Within GGA-PBEsol, Ru2P [Pnma] is found to have a longest Ru–neighbour distance in the first coordination sphere of 2.483 Å.
A sheet of C (-3% biaxial strain in its plane) was studied in LCBOP (force field), where its E_strained − E_unstrained equals 67.30 meV/atom and its mean normal membrane stress (tension positive) equals -15.03 N/m.
ilmenite CdSnO3 (-1.5% (0001) biaxial strain) was studied in MACE-MPA-0 (machine-learned potential), where its E_strained − E_unstrained equals 5.347 meV/atom and its mean in-plane stress σ_∥ (positive = tensile) equals -4.257 GPa.
Within GGA-PBE, Ir2GaPb [P-6m2] is found to have an average volume per atom of 19.2 Å³/atom.
W3SnSe5Te3 [Pm] ([010] axis strained uniaxially by -3%) was studied in vdW-DF2, where its density of states within about 0.4 eV of the Fermi energy equals 0.279 states/eV per atom.
Within r²SCAN, TaCoCuAl [Pmm2] is found to have a density of states within about 0.2 eV of the Fermi energy of 0.582 states/eV per atom and a mean Fermi speed of 3.644 10⁵ m/s.
Y2ScInN4 [R3m] (-4.5% biaxial strain in the (0001) plane, other dimensions held) was studied in GGA-PBEsol (remark: without LO-TO splitting), where its highest optical phonon frequency at Γ equals 654 cm-1.
Within r²SCAN, B2 TiAu is found to have a density of states within about 0.2 eV of the Fermi energy of 1.735 states/eV per atom and a mean Fermi speed of 2.628 10⁵ m/s.
LaAuAl3 [I4mm] (at 3 GPa) was studied in MACE-MPA-0 (machine-learned potential) (remark: without LO-TO splitting), where its highest optical phonon frequency at Γ equals 351 cm-1.
ordered In0.4Ga0.4Al0.2P [R3m] was studied in GFN1-xTB (tight binding), where its G_H equals 32.41 GPa, its Young's modulus E in the Hill approximation equals 84.28 GPa, its elastic stiffness constant C11 equals 116.5 GPa, its elastic stiffness constant C12 equals 48.47 GPa, its elastic stiffness constant C13 equals 42.32 GPa and its elastic stiffness constant C33 equals 134.2 GPa.
Gd5Al2Sb6 [Pbam] was studied in PBE+U, where its average volume per atom equals 28.3 Å³/atom.
Within SCAN, pyrite-type OsSe2 is found to have a computed VBM–CBM gap of 0.00 eV.
Experiment gives unstrained Co (P63/mmc) a band gap of 0 eV (a metal, no gap). Within GGA-PBE, hcp Co [P6_3/mmc] (-4.5% (0001) biaxial strain) is found to have a computed VBM–CBM gap of 0.00 eV.
Measurements on unstrained LaZnPO (P4/nmm) find a band gap of 1.5 eV (approximate). LaZnPO [P4/nmm] (+1% (100) biaxial strain) was studied in GGA-PBE, where its computed VBM–CBM gap equals 0.62 eV.
Within GGA-PBEsol, Co2PtCu4 [R3m] (-3.6% biaxial strain in the (0001) plane, other dimensions held) is found to have a magnetic moment per atom of 0.46 Bohr magnetons per atom.
Within HSE, ordered Ga1.5Al1.5Sb1.5As0.5Bi [Cm] (at 6 GPa) is found to have a computed min. direct gap of 1.351 eV.
As measured, MgSiO3 (P21/c) has a formation enthalpy of -1545 kJ/mol (298.15 K, critically selected from calorimetric and equilibrium data). clinoenstatite (MgSiO3) [P2_1/c] was studied in r2SCAN+rVV10, where its formation energy from the elements equals -3.12 eV atom⁻¹.
MnFeCo6 [P4/mmm] was studied in MEAM (force field), where its average volume per atom equals 11.2 Å³/atom.
When NaO (P-62m) is measured, the highest zone-centre phonon is 793 cm⁻¹ (powder, Raman spectroscopy). Within GGA-PBE, NaO [P-62m] (remark: without LO-TO splitting) is found to have a highest optical phonon frequency at Γ of 828 cm-1.
Within MACE-MPA-0 (machine-learned potential), Ni8Ge3Si [P-6m2] is found to have an average volume per atom of 11.7 Å³/atom.
cubic perovskite SrCoO3 [Pm-3m] (-2.4% biaxial strain in the (001) plane, other dimensions held) was studied in HSE, where its computed VBM–CBM gap equals 0.00 eV.
Measurements on MnSe (P63mc) at ambient pressure find a volume of 24.70 Å³/atom (diffraction). MnSe [P63/mmc] (at 16 GPa) was studied in r²SCAN (remark: not the ground state; doubtful: it relaxed to a cell whose proportions differ from the given one's by over 8%), where its average volume per atom equals 16.9 Å³/atom.
Pb3Ti2SnO9 [Pm] ([010] axis strained uniaxially by +0.8%) was studied in MACE-MPA-0 (machine-learned potential), where its E_strained − E_unstrained equals 0.330 meV/atom and its uniaxial normal stress (compression negative) equals 0.901 GPa.
NbW3S7Se [P3m1] was studied in DFT-LDA, where its density of states within about 0.4 eV of the Fermi energy equals 0.205 states/eV per atom.